| Crystal | Symmetry | Case | Method | Remark | Result | experiment |
|---|---|---|---|---|---|---|
| ordered ZnSe0.75S0.25 | P-43m | - | DFT (PBEsol) | - | static relative permittivity 10.0 | - |
| Co3NiSi8 | Cmmm | Ge-on-Si substitution (next to 2 Co and 2 Ni), 6.25% Ge | r2SCAN meta-GGA | - | D(E) averaged from about 0.4 eV below to about 0.4 eV above E_F 0.252 states/eV per atom | - |
| SiP | - | sheet | LAK | - | E_vac − E_VBM 6.21 eV | - |
| GeCr2SiTe6 | R3 | sheet, 1 layer | PBE+D3(BJ) | - | maximum atom-resolved spin moment 3.026 Bohr magnetons | - |
| Fe7Co | Im-3m | - | DFT (PBEsol) | - | D(E) averaged from about 0.4 eV below to about 0.4 eV above E_F 0.759 states/eV per atom; near-E_F spin polarization 9.76 %; maximum atom-resolved spin moment 2.461 Bohr magnetons | - |
| TiTa2NbAl12 | Pmmm | - | DFT (PBE) | doubtful: the average over energy may be far from the value at the Fermi level itself, and can even change the other way | D(E) averaged from about 0.4 eV below to about 0.4 eV above E_F 0.248 states/eV per atom | - |
| BiSb5Te9 | Cm | sheet, 1 layer | DFT-LDA | - | orientationally averaged effective hole mass (harmonic average) 0.523 m₀ | - |
| NbWAl6 | P4/mmm | neutral vacant Nb site, 32-atom cell | DFT-LDA | - | D(E) averaged from about 0.4 eV below to about 0.4 eV above E_F 0.420 states/eV per atom | - |
| Ga | Cmce | (010) surface, 19.1 Å film | DFT (PBEsol) | - | D(E) averaged from about 0.2 eV below to about 0.2 eV above E_F 0.433 states/eV per atom | - |
| ordered AlAs0.5Sb0.5(11-20) | R3m | 8.4 Å film | WC | - | electron affinity (EA) 4.10 eV | - |
| monoclinic HfO2 | P21/c | W-on-Hf substitution, 1 in 8 | DFT (PBEsol) | - | total spin magnetic moment of the cell 2 Bohr magnetons; maximum atom-resolved spin moment 1.412 Bohr magnetons | - |
| cubic perovskite CaSnO3 | Pm-3m | - | rigid-ion Morse (force field) | - | shear modulus (VRH average) 94.04 GPa; E_VRH 235.7 GPa; C11 315.3 GPa; C12 81.23 GPa; C44 81.21 GPa; ν_VRH 0.253 | CaSnO3 (Pnma): shear modulus = 88 GPa (powder, ultrasonic interferometry) |
| ordered Mg0.8Zn0.2O | I4/m | Li-on-Zn substitution, 1 in 4 | DFT (PBE) | doubtful: the moment doesn't fit the electron count, so bands are partly filled on this k-mesh | total spin magnetic moment of the cell 0.893 Bohr magnetons; maximum atom-resolved spin moment 0.120 Bohr magnetons | - |
| Heusler MnCo2Si(110) | Fm-3m | 7.9 Å film | vdW-DF2 | doubtful: it includes the strain energy of another functional's geometry | surface energy γ 1.75 J/m² | - |
| ordered Al0.5Ga0.5Sb0.25As0.75 | Cmm2 | - | DFT (PBEsol) | - | Vickers hardness predicted by an empirical model 5.673 GPa; longitudinal sound velocity v_l (polycrystalline) 5.004 km s⁻¹; polycrystalline transverse sound velocity 2.853 km s⁻¹; Debye temperature from elastic wave velocities 326.0 K | - |
| CuCrS2 | R3m | - | DFT (PBEsol) | - | maximum atom-resolved spin moment 2.578 Bohr magnetons | ordered moment = 2.37 μB (for Cr, by neutron diffraction) |
| ordered SrHf0.5Zr0.5O3 | P4/mmm | - | DFT (PBEsol) | - | C44 78.82 GPa; maximum zone-centre vibrational frequency of the computational cell 834.3 cm-1 | - |
| Ti | P6/mmm | (11-20) surface, 6.9 Å film | DFT (PBE) | - | surface energy γ 2.11 J/m² | Ti (phase not stated): mean surface energy = 1.69 J/m² (solid-vapor, at the melting point) |
| hcp Co | P63/mmc | (0001) surface, 11.9 Å film | EAM (force field) | - | surface energy γ 1.97 J/m² | Co (β (HCP), P63/mmc): mean surface energy = 2.1 J/m² |
| ordered W0.5Mo0.5SSe | Pm | - | PBE+D3(BJ) | - | lattice parameter a 5.576 Å; lattice constant b 3.219 Å; c-axis lattice parameter 6.431 Å; mass per unit volume 7.542 g/cm³; average nearest-neighbor distance 2.445 Å; lattice angle β of the conventional cell 106.8 ° | - |
| In2AlP2As(11-20) | P3m1 | 4.2 Å film | DFT (PBE) | - | average nearest-neighbor distance 2.438 Å; film thickness (nucleus to nucleus) 2.966 Å; minimum interatomic distance 2.308 Å | - |
| LiGe(001) | I41/amd | 11.4 Å film | DFT (PBEsol) | - | surface energy γ 0.51 J/m² | - |
| AuAgI2(11-20) | R3m | 6.8 Å film | DFT (PBEsol) | doubtful: the cells may differ in a second way, such as a distortion that only some of them made, so their differences needn't come from the stated change | electron affinity (EA) 3.87 eV | - |
| Cu3Sn | P63/mmc | (0001) surface, 6.4 Å film | DFT (PBEsol) | - | work function 4.66 eV | - |
| WVSe4 | - | sheet | PW91 | - | work function 5.34 eV | - |
| Cd3Se2Te(110) | Cmc21 | 4.3 Å film | DFT (PBEsol) | - | surface energy γ 0.24 J/m² | - |
| SiC(010) | Cm | 4.3 Å film | DFT (PBEsol) | - | average nearest-neighbor distance 1.705 Å; film thickness (nucleus to nucleus) 3.800 Å; minimum interatomic distance 1.483 Å | - |
| MnSnGe(100) | P4/nmm | 6.5 Å film | WC | not the ground state; doubtful: it includes the strain energy of another functional's geometry | surface energy γ 0.89 J/m² | - |
| Lu4S5O(100) | C2 | 14.7 Å film | DFT (PBEsol) | - | surface energy γ 0.69 J/m² | - |
| Ti2HfCN2(010) | Imm2 | 4.3 Å film | DFT (PBEsol) | - | average nearest-neighbor distance 2.090 Å; film thickness (nucleus to nucleus) 2.350 Å; minimum interatomic distance 2.061 Å | - |
| CuAu-type NiPt | - | neutral Pt-on-Ni antisite, 32-atom cell | DFT (PBEsol) | - | average outward movement of the atoms coordinating the defect site 0.037 Å; largest atomic shift in the host crystal 0.054 Å | - |
| BiSb3SeSTe4 | - | sheet | DFT-LDA | - | electron affinity (EA) 4.61 eV | - |